Simulation summary

According to PBEsol, the neutral gallium self-interstitial in Ag3Ga2Al6 (No. 166) (44-atom cell, chemical potentials of the pure elements) (remark: doubtful) has an E_f of 2.02 eV.

According to vdW-DF-cx, In4Se3S (P3m1) (remark: doubtful: it includes the strain energy of another functional's geometry) has a formation energy per atom of -0.51 eV atom⁻¹.

At the PBEsol level, a substitutional gallium impurity at the silicon site (site 2 of 2) in ordered Mg0.5Hg0.5SiAs2 (No. 82) (1-in-16 replacement) shows a substitution energy E_sub of 0.31 eV.

According to PBEsol, the (101) surface plane of thorium nitride chloride (ThNCl) (No. 129) (10.5 Å thick) has a valence band maximum below the vacuum level of 4.74 eV.

At the HSE06+D3(BJ) level, TaPt2S2Se4 (No. 8) shows a density of states within about 0.2 eV of the Fermi energy of 0.356 states/eV per atom.

According to HSE06, a MgAuIn(110) slab (No. 216) (11.4 Å thick) has a workfunction of 4.04 eV.

According to r2SCAN, a substitutional aluminum impurity at the cadmium site (site 3 of 3) in Cd3AsI3 (No. 6) (1-in-12 replacement) has an a of 7.493 Å, a cell parameter along the b axis of 4.531 Å, a c-axis length of 7.865 Å, an average distance from the impurity site to the 2 nearest atoms of 2.426 Å and a volume change per atom of 0.116 %.

According to HSE06, Sc8BiSb3S4 (No. 42) has a formation energy per atom of -1.47 eV atom⁻¹.

According to LDA, the (100) surface of TiRh5Zn2 (I4/mmm) (7.8 Å film) has a workfunction of 4.84 eV.

At the PBEsol level, a Ga2PBi(110) slab (No. 122) (10.4 Å thick) shows a calculated electronic band gap of 0.46 eV.

According to HSE06, a substitutional manganese impurity at the zinc site in IGZO (InGaZnO4) (No. 160) (1-in-4 replacement) has a calculated widest band gap in the vicinity of the Fermi level of 1.677 eV, a calculated energy separation between the highest filled and lowest empty states of 1.677 eV, a total magnetization of the cell of 5 Bohr magnetons and a maximum atom-resolved spin moment of 4.280 Bohr magnetons. Measurements on undoped InGaZnO4 (R-3m) find a band gap of 3.5 eV (single crystal).

According to HSE12, BaTiS4 (No. 15) has a calculated direct band gap of 2.677 eV.

According to HSE06+D3(BJ), a substitutional antimony impurity at the tin site in SnPt2S4Se2 (No. 156) (1-in-4 replacement) has a calculated energy separation between the highest filled and lowest empty states of 0.000 eV.

At the MS-PBEl level, a substitutional platinum impurity at the copper site in TiCu2Al (No. 194) (1-in-16 replacement) (remark: doubtful: it includes the strain energy of another functional's geometry) shows a substitution energy E_sub of -1.64 eV.

According to r2SCAN+SOC, neutral xenon in an interstitial position in BaCa6Mg2 (No. 123) (36 atoms per supercell) has a density of states within about 0.4 eV of the Fermi energy of 1.068 states/eV per atom.

At the WC level, a MnCr2WO8(010) slab (No. 65) (9.6 Å thick) (remark: not the ground state) shows a net magnetization of 0.75 Bohr magnetons per atom.

At the HSE06 level, MgO (P63mc) shows a cell volume per atom of 11.9 Å³ per atom. Measurements on MgO (Fm-3m) find a volume of 9.35 Å³/atom (300 K, diffraction).

At the optB88-vdW level, a substitutional tin impurity at the selenium site (site 1 of 2) in ε-indium monoselenide (1-in-16 replacement) (remark: doubtful: the moment doesn't fit the electron count, so bands are partly filled on this k-mesh) shows a total magnetization of the cell of 1.74 Bohr magnetons and a maximum atom-resolved spin moment of 0.353 Bohr magnetons.

According to PBEsol, ordered AlSb0.5As0.5 (No. 65) has a Debye temperature from elastic wave velocities of 257.6 K.

At the vdW-DF2 level, V2Ni13 (No. 2) shows a density of states within about 0.4 eV of the Fermi energy of 1.283 states/eV per atom.

According to rVV10, NbMn2S6 (No. 12) (remark: without LO-TO splitting) has a highest Γ-point phonon frequency of 360 1/cm.

At the HISS level, Nb3In (P4/mmm) shows a density of states within about 0.4 eV of the Fermi energy of 0.422 states/eV per atom.

At the HSE06 level, a LaRuZn(10-10) slab (No. 189) (12.0 Å thick) shows a density of states within about 0.2 eV of the Fermi energy of 0.462 states/eV per atom.

According to LDA, TaMo15 (No. 221) has a density of states within about 0.4 eV of the Fermi energy of 0.622 states/eV per atom.

At the r2SCAN+D3(BJ) level, the neutral calcium self-interstitial in Ca5SbP2 (No. 140) (32-atom cell, chemical potentials of the pure elements) (remark: doubtful: it includes the strain energy of another functional's geometry) shows an E_f of 2.18 eV.

At the PBEsol level, the (11-20) surface plane of barium titanium selenide (BaTiSe3) (No. 156) (9.0 Å thick) shows a valence band maximum below the vacuum level of 3.96 eV.

According to HSE06, a substitutional oxygen impurity at the nitrogen site in Ti7GaN2 (No. 225) (1-in-8 replacement) (remark: doubtful: the average over energy may be far from the value at the Fermi level itself, and can even change the other way) has a density of states within about 0.4 eV of the Fermi energy of 0.654 states/eV per atom.

According to HSE06, a substitutional barium impurity at the strontium site (site 3 of 3) in strontium metasilicate (SrSiO3) (No. 2) (1-in-6 replacement) has a calculated widest band gap in the vicinity of the Fermi level of 6.219 eV and a calculated energy separation between the highest filled and lowest empty states of 6.219 eV.

According to optB88-vdW, Ga13Pb2As12Sb3 (No. 8) (dopants on mutually distant sites) has a total magnetization of the cell of 0.000 Bohr magnetons and a maximum atom-resolved spin moment of 0.000 Bohr magnetons.

At the HSE03 level, a Ca4Pd2N(100) slab (No. 139) (11.7 Å thick) shows a workfunction of 2.69 eV.

According to HSE03, a neutral gallium antisite on the tellurium site (site 6 of 6) in a sheet of InGa2Te3 (36 atoms per supercell) (remark: doubtful) has a valence band maximum below the vacuum level of 4.98 eV.

At the BEEF-vdW level, In6AlAs6Sb (No. 8) shows a calculated energy separation between the highest filled and lowest empty states of 0.000 eV.